DFT results

Compound & Symmetry & Theory & Result & measured \\
\hline
Ti$_3$TaO$_3$N & Amm2 & r2SCAN & calculated E$_g$ 0.00 eV & - \\
ScSi$_2$ & Cmcm & r2SCAN & mean atomic volume 16.8 Å³ per atom & ScSi2 (P6/mmm): volume 15.02 Å³/atom (diffraction) \\
FeSn$_3$ & Cmce & r2SCAN & lowest formation energy of an A$_B$ + B$_A$ antisite defect pair 1.71 eV & - \\
NiTi$_{11}$O$_{24}$ & Immm & r2SCANh & magnetic moment 0.00 μB per atom & - \\
MgIn2Sb2Te & Cmc21 & r2SCAN+rVV10 & magnetic moment 0.00 μB per atom & - \\
Sr$_2$BeSiF$_2$ & P6$_3$/mmc & r2SCAN+rVV10 & calculated E$_g$ 0.63 eV & - \\
VO$_2$ & P4$_2$nm & r2SCAN & maximum magnetic moment on an individual atom 0.85 μB; μ$_{0M}$ 0.40 T; abs((N_↑ − N_↓)/(N_↑ + N_↓)) at E$_F$ 100 %; energy by which FM order is favored over the best competing order 74 meV per magnetic atom & - \\
ReOs3 & P63/mmc & r2SCAN & formation enthalpy -0.09 eV atom⁻¹ & - \\
RaLa$_2$SnOS & P4/nmm & r2SCAN+rVV10 & G 28 GPa; Young's modulus 73 GPa & - \\
Sr$_2$GeSi$_7$O$_{18}$ & P1 & r2SCAN & magnetic moment 0.00 μB per atom & - \\
CsLa$_2$PaO$_6$ & P$\bar{3}$m1 & HSE06 & magnetic moment 0.00 μB per atom & - \\
SrIn$_2$As$_2$ & P6$_3$/mmc & HSE06 & calculated direct band gap 0.28 eV; calculated band gap in the presence of spin-orbit coupling 0.26 eV & - \\
CuV2O6 & P-1 & r2SCAN+U+rVV10 & formation enthalpy -1.94 eV atom⁻¹ & - \\
RbGdSi(CN$_2$)$_4$ & I$\bar{4}$ & r2SCAN+rVV10 & G 16 GPa; Young's modulus 41 GPa & - \\
Ag$_2$HgSnS$_4$ & I$\bar{4}$ & HSE06 & calculated direct band gap 1.09 eV; calculated band gap in the presence of spin-orbit coupling 1.08 eV & Ag2HgSnS4 (wurtzite-stannite, Pmn21): band gap 1.32 eV \\
HfZr3O8 & P-1 & r2SCAN & density 6.84 g/cm3; energy relative to the most stable decomposition products 0 meV per atom; E$_{coh}$ per atom 7.60 eV atom⁻¹ & - \\